DFT results

At the PET-OMat-S (machine-learned potential) level, In2GaAsSb2 in Imm2 (remark: without LO-TO splitting) shows a highest-frequency Γ mode without LO–TO splitting of 206 cm^-1.
At the DFT-PBE level, In2AsSb in P3m1 (+3% biaxial strain in the (0001) plane, other dimensions held) (remark: without LO-TO splitting) shows a highest-frequency Γ mode without LO–TO splitting of 182 cm^-1.
According to SevenNet-0 (machine-learned potential), Lu2YN3 in Immm (remark: without LO-TO splitting) has a highest-frequency Γ mode without LO–TO splitting of 481 cm^-1.
According to PET-MAD-S 1.6 (machine-learned potential), SnSi5 in P3m1 (-1% biaxial strain in the (0001) plane) (remark: without LO-TO splitting) has a highest-frequency Γ mode without LO–TO splitting of 497 cm^-1.
According to MACE-MPA-0+D3(BJ) (machine-learned potential), ordered Hf0.75Zr0.25O2 in Pmm2 (at 2 GPa) (remark: without LO-TO splitting) has a highest-frequency Γ mode without LO–TO splitting of 707 cm^-1.
According to MACE-MPA-0 (machine-learned potential), LaGeAlTiO6 in F-43m (remark: without LO-TO splitting) has a highest-frequency Γ mode without LO–TO splitting of 798 cm^-1.
At the DFT-PBEsol level, Pb3O2Se in I4/mmm (remark: without LO-TO splitting) shows a highest-frequency Γ mode without LO–TO splitting of 265 cm^-1.
At the PBE+D3(BJ) level, ordered In0.5Ga0.5Se0.5Te0.5 in P-6m2 (+1% biaxial strain in the (0001) plane, other dimensions held) (remark: doubtful: differences from other cells or methods may come from unequal k-meshes, smearings or other settings; without LO-TO splitting) shows a highest-frequency Γ mode without LO–TO splitting of 272 cm^-1.
According to PET-OMat-S (machine-learned potential), lithium nitridoferrate(III) (Li3FeN2) in Ibam (remark: without LO-TO splitting) has a highest-frequency Γ mode without LO–TO splitting of 647 cm^-1.
At the PET-OMat-S (machine-learned potential) level, HoPtSb in F-43m (remark: without LO-TO splitting) shows a highest-frequency Γ mode without LO–TO splitting of 143 cm^-1.
At the DFT-PBEsol level, ordered Sn0.5Si0.5O2 in Cmmm (remark: doubtful: two programs disagree under PBEsol; without LO-TO splitting) shows a highest-frequency Γ mode without LO–TO splitting of 826 cm^-1.
According to MACE-MPA-0 (machine-learned potential), ZrSi7C8 in P3m1 (remark: without LO-TO splitting) has a highest-frequency Γ mode without LO–TO splitting of 857 cm^-1.
According to PBE+D3(BJ), chalcopyrite silver aluminium diselenide in I-42d (+1.5% biaxial strain in the (110) plane) (remark: without LO-TO splitting) has a highest-frequency Γ mode without LO–TO splitting of 356 cm^-1.
According to DFT-PBE, Cu3Ga2AlO6 in C2/m (remark: without LO-TO splitting) has a highest-frequency Γ mode without LO–TO splitting of 694 cm^-1.
At the DFT-PBE level, CaC2-type calcium dioxide (remark: without LO-TO splitting) shows a highest-frequency Γ mode without LO–TO splitting of 866 cm^-1.
According to MACE-MPA-0 (machine-learned potential), Ca2GaSbO6 in P4/mmm (remark: without LO-TO splitting) has a highest-frequency Γ mode without LO–TO splitting of 795 cm^-1.
According to DFT-PBE, CuPt-type In0.5Ga0.5As (-1.5% biaxial strain in the (0001) plane) (remark: without LO-TO splitting) has a highest-frequency Γ mode without LO–TO splitting of 237 cm^-1.
According to DFT-PBEsol, α-Si3N4 in P31c (-0.8% biaxial strain in the (0001) plane) (remark: without LO-TO splitting) has a highest-frequency Γ mode without LO–TO splitting of 1024 cm^-1. When unstrained Si3N4 (P31c) is measured, the highest zone-centre phonon is 1034 cm⁻¹ (powder, Raman spectroscopy at room temperature).
At the DFT-PBEsol level, BaB6 in Pm-3m (-3.6% biaxial strain in the (110) plane, other dimensions held) (remark: doubtful; without LO-TO splitting) shows a highest-frequency Γ mode without LO–TO splitting of 1258 cm^-1.
At the SevenNet-0 (machine-learned potential) level, YAgOS in R3m (remark: without LO-TO splitting) shows a highest-frequency Γ mode without LO–TO splitting of 323 cm^-1.
At the MACE-MPA-0 (machine-learned potential) level, InGaBP3 in Cm (remark: without LO-TO splitting) shows a highest-frequency Γ mode without LO–TO splitting of 527 cm^-1.
At the MACE-MPA-0 (machine-learned potential) level, Fe3PtPd4 in P4/mmm (remark: without LO-TO splitting) shows a highest-frequency Γ mode without LO–TO splitting of 214 cm^-1.
According to revPBE, zinc-blende gallium bismide (remark: without LO-TO splitting) has a highest-frequency Γ mode without LO–TO splitting of 167 cm^-1.
According to SevenNet-0 (machine-learned potential), CuAlO2 in R-3m (remark: without LO-TO splitting) has a highest-frequency Γ mode without LO–TO splitting of 634 cm^-1. Measurements on it find a highest zone-centre phonon of 767 cm⁻¹ (delafossite, powder, Raman spectroscopy).
At the DFT-PBEsol level, PbZn2N2 in P-3m1 (remark: without LO-TO splitting) shows a highest-frequency Γ mode without LO–TO splitting of 360 cm^-1.
At the PET-OMat-S (machine-learned potential) level, ordered W0.75Mo0.25Ge0.5Si1.5 in C2/m (remark: without LO-TO splitting) shows a highest-frequency Γ mode without LO–TO splitting of 407 cm^-1.
According to PET-OMat-S+D3(BJ) (machine-learned potential), cubic barium metatitanate in Pm-3m (remark: without LO-TO splitting) has a highest-frequency Γ mode without LO–TO splitting of 464 cm^-1. When BaTiO3 (P4mm) is measured, the highest zone-centre phonon is 519 cm⁻¹ (polycrystal, Raman).
According to DFT-PBEsol, NaAgO in I4/mmm (started as I-4m2) (remark: without LO-TO splitting) has a highest-frequency Γ mode without LO–TO splitting of 513 cm^-1.
According to PET-OMat-S (machine-learned potential), ordered K1.5Li1.5Bi in P-6m2 (remark: without LO-TO splitting) has a highest-frequency Γ mode without LO–TO splitting of 221 cm^-1.
According to PBE+U, silver cobaltite (AgCoO2) in R-3m (remark: without LO-TO splitting) has a highest-frequency Γ mode without LO–TO splitting of 644 cm^-1.
At the MACE-MPA-0 (machine-learned potential) level, Y2NiSiS6 in P4/mmm (remark: without LO-TO splitting) shows a highest-frequency Γ mode without LO–TO splitting of 339 cm^-1.
According to DFT-PBEsol, α-elemental tin (remark: without LO-TO splitting) has a highest-frequency Γ mode without LO–TO splitting of 185 cm^-1. As measured, Sn (alpha (diamond cubic), Fd-3m) has a highest zone-centre phonon of 196.7 cm⁻¹ (film, 300 K, Raman mapping).